Co2FeAl (Fm-3m), uniaxially strained by -1.5% along [111] by EAM (force field) -> V/N 12.1 Å3/atom
BaSrOsH6 (F-43m) by DFT-PBEsol -> V/N 13.0 Å3/atom
ordered GaP0.75Sb0.25 (P-43m) by DFT-r2SCAN -> V/N 22.2 Å3/atom
In2MnZnF6 (Fm-3m), biaxial ε∥ = +2%, (110) plane by DFT-PBEsol -> V/N 14.6 Å3/atom
ordered W0.5Mo0.5Si (P2_1/m) by DFT-HSE06 -> V/N 13.9 Å3/atom
In4BAs2PSb2 (Cm) by MACE-MPA-0 (machine-learned potential) -> V/N 27.8 Å3/atom
hexagonal dinickel phosphide by revTPSS -> V/N 10.7 Å3/atom; vs observed: volume = 11.17 Å³/atom (diffraction)
Cu2CdSiSe2Te2 (C2) by HISS+SOC -> V/N 25.1 Å3/atom
AgSbSe (Pnma) by SOGGA -> V/N 28.0 Å3/atom
In4BiSb2Se (I-42m) by PET-OMAD-S (machine-learned potential) -> V/N 34.7 Å3/atom
ordered Sc0.5Ga0.5N (Pmmn) by DFT-r2SCAN -> V/N 10.4 Å3/atom
KBC (P6_3/mmc) by r2SCAN+D3(BJ) -> V/N 11.3 Å3/atom